Computed values

Sn substituting for P in wurtzite GaP (P63mc) (1 in 18) was studied in LAK, where its calculated largest energy gap near the Fermi level equals 1.546 eV and its calculated E_LUMO − E_HOMO equals 0.000 eV. In experiments on GaP (P63mc), the band gap is 2.19 eV (nanostructure, film, 10 K, photoluminescence excitation).

Within r²SCAN, an atomically thin sheet of W2MoTe3SSe2 is found to have a directional harmonic mean hole mass ⟨1/m_h*⟩⁻¹ of 0.504 m₀ and a mixing energy relative to isostructural W2MoS4Se2 and W2MoTe4Se2 sheets of 18.28 meV per atom.

Within GGA-PBEsol, the (100) surface of MgAg3 (I4/mmm) (4.1 Å film) is found to have an electron work function of 4.19 eV.

NiCu3 (Pmmm) was studied in GGA-PBE, where its ΔE_f equals 0.01 eV/atom.

The (11-20) surface of KLuS2 (R-3m) (8.0 Å film) was studied in GGA-PBEsol, where its ionization potential equals 4.62 eV.

The (0001) surface of Y2O3 (R-3c) (7.6 Å film) was studied in PW91, where its electron affinity (EA) equals 1.53 eV. In experiments on Y2O3 (Ia-3), the electron affinity is 1.84 eV.

Within r²SCAN+D3(BJ), an atomically thin sheet of Bi2Sb2SeTe5 (Pm) (1 layer) is found to have an average electron effective mass of 0.12 m₀.

MnSTe (Pca2_1) was studied in GGA-PBEsol, where its net spin moment equals 0.36 μB/atom.

Neutral antisite Cl on the Li sublattice in Li2FeCl4 (dilithium iron tetrachloride) (Cmmm) (28-atom cell) was studied in GGA-PBEsol, where its average nearest-neighbor outward relaxation at the defect site equals 0.053 angstrom and its greatest distance moved by any host atom equals 3.705 angstrom.

Within LDA, an atomically thin sheet of W2S3Se (Pm) (1 layer) (remark: doubtful) is found to have a directional harmonic mean hole mass ⟨1/m_h*⟩⁻¹ of 2.359 m₀.

A neutral vacant Se site in a sheet of InGaSeTe (36-atom cell) was studied in HSE06@PBE (remark: doubtful), where its electron affinity (EA) equals 4.29 eV.

A C substitutional on N (site 2 of 4) in YSc2N3 (Pmmm) (1 in 12) was studied in r²SCAN+rVV10, where its cell spin magnetic moment equals 1 μ_B and its largest single-site spin moment (m_max) equals 0.342 μ_B.

Within GGA-PBEsol, SiGeC2 (P31m) is found to have a volume of 11.5 Å^3/atom.

A Se substitutional on P in Li2GaPTe (P4/mmm) (1 in 5) was studied in MACE-MPA-0 (machine-learned potential), where its substitutional energy equals -1.15 eV.

Within GGA-PBEsol, the (010) surface of ScInN2 (C2/m) (4.9 Å film) is found to have an electron work function of 3.90 eV.

Within GGA-PBEsol, TiNbW2Al12 (I4/mmm) is found to have a cell parameter a of 5.377 angstrom and a lattice parameter c of 16.78 angstrom.

Within GGA-PBE, ScInAlN3(11-20) surface (P3m1) (9.4 Å film) is found to have a calculated direct band gap of 0.374 eV.

A (001)-oriented film of NiP2 (nickel diphosphide) (about 14 Å thick, with As for the outermost P) was studied in GGA-PBEsol, where its calculated VBM–CBM gap equals 0.00 eV.

HfTa2C3 (P2/m) was studied in GGA-PBE, where its N(E) within ~0.4 eV of E_F equals 0.283 states/eV per atom.

Within rVV10, ZrSnS4 (P2/m) is found to have a volume of 23.5 Å^3/atom.

Within PW91, L12 PtNi3 (Pm-3m) is found to have a N(E) within ~0.4 eV of E_F of 1.490 states/eV per atom, a spin polarization near E_F of -59.60 % and a largest single-site spin moment (m_max) of 0.722 μ_B.

A sheet of AlFeP2S6 was studied in LAK, where its ionization potential equals 4.27 eV.

GdAl2GaO6 (Cm) was studied in GGA-PBEsol, where its ΔE_f equals -2.82 eV/atom.

Within HSE06@PBE, K2PtH4 (I4/mmm) is found to have a calculated direct band gap of 3.864 eV.

Si2GeC(010) surface (Cm) (3.4 Å film) was studied in optB88-vdW, where its electron affinity (EA) equals 3.97 eV.

Within PET-OMAD-S (machine-learned potential), a neutral vacant Mo site in BaMo6S8 (R-3) (30-atom cell, from the pure elements) is found to have a defect formation enthalpy ΔH_f of 2.99 eV.

An atomically thin sheet of SnGeTe2 was studied in RPBE (remark: doubtful), where its electron affinity (EA) equals 3.15 eV.

FeB-type lanthanum monosilicide (Pnma) was studied in PET-MAD-S 1.6 (machine-learned potential), where its volume equals 25.5 Å^3/atom. Experiment gives it a volume of 25.16 Å³/atom (diffraction).

Within MACE-MPA-0 (machine-learned potential), Be3CdS2Te2 (R3m) is found to have a volume of 21.7 Å^3/atom.

Within r²SCAN, Ac (actinium) (Fm-3m) (remark: doubtful) is found to have an average v_F of 3.640 10⁵ m/s.

Within HSE, an atomically thin sheet of HfTiS6 is found to have a calculated VBM–CBM gap of 1.50 eV.

Within LAK, Ba5Al9 (R-3m) (remark: doubtful: it includes the strain energy of another functional's geometry) is found to have a ΔE_f of -0.21 eV/atom.